We ran r²SCAN+U on PuCaNa2Cl8 (P2/m) and found that its opposite-spin valence band edge below the VBM is 0.01 eV and its opposite-spin conduction band edge above the CBM is 1.06 eV. When C16H16BrNO4 (Cc) is calculated with r²SCAN+rVV10, the mean C Bader volume is 9.7 Å^3, the mean H Bader volume is 6.1 Å^3, the mean O Bader volume is 14.7 Å^3, the mean N Bader volume is 13.4 Å^3 and the mean Br Bader volume is 35.3 Å^3. We ran r2SCAN on AlTiB4 (Immm) and found that its C11 is 615 GPa, its C12 is 105 GPa, its C13 is 50.4 GPa, its C22 is 601 GPa, its C23 is 85.9 GPa and its C33 is 382 GPa. We ran r²SCAN+rVV10 on C17H16ClCuN3O2 (P21) and found that its net magnetization is 0.03 μB/atom. When Ba3Zn2Ga4 (P-6m2) is calculated with r2SCAN, the ω_p is 3.39 eV, the root-mean-square Fermi velocity is 5.43 ×10⁵ m/s, the figure of merit ρ_0λ is 26.4 ×10⁻¹⁶ Ω m², the ħω_p,min is 0.90 eV, the maximum Drude plasma frequency is 4.10 eV and the resistivity scaling figure of merit ρλ for the best axis is 18.3 ×10⁻¹⁶ Ω m². We ran r2SCAN on CeZn (Pm-3m) and found that its atomic volume is 24.9 A^3/atom. In the lab, CeZn (Pm-3m) shows a volume of 25.33 Å³/atom (diffraction). When the 119Sn Mössbauer spectrum of SnAu4Ag (C2/m) is calculated with r2SCAN, the Sn IS vs. CaSnO3 or SnO2 is 2.23 mm/s, the quadrupolar splitting for Sn is 0.22 mm/s, the principal component of the electric field gradient at the tin site is -2.70 ×10²¹ V/m² and the η_Q(Sn) is 0.13. When C6H12N2O4 (P21) is calculated with HSE06, the theoretical smallest direct band-gap energy E_g,dir is 6.21 eV and the theoretical electronic band gap E_g with SOC included is 6.21 eV.